First-principles data

tetragonal AgCu4 (001) surface [P4/nmm], 17.1 Å thick by HSE12s → calculated band-gap energy 0.0 eV
InGa2Sb3 [Cmc21], (110) surface, 4.3 Å film by vdW-DF-cx → calculated band-gap energy 1.4 eV
alpha-UO3 (10-10) surface [P-3m1], 13.0 Å thick by HSE06 → calculated band-gap energy 3.1 eV; vs experiment: UO3 (P-3m1): band gap = 2.26 eV (film, UV-vis spectroscopy)
monoclinic Cs3K2AgSb2 [C2/m] by PBE0 → calculated band-gap energy 2.1 eV
orthorhombic MnNiGe [Pnma] by HSE06 → calculated band-gap energy 0.0 eV
monoclinic Nb2V2C3 (001) surface [C2/m], 5.0 Å thick by HSE06 → calculated band-gap energy 0.0 eV
trigonal Ti2TaRu6Al3 (10-10) surface [P-3m1], 11.1 Å thick by r2SCAN+SOC → calculated band-gap energy 0.0 eV
orthorhombic SrThBr6 [Pmma], two-dimensional crystal, 1 ML by HLE17 → calculated band-gap energy 1.6 eV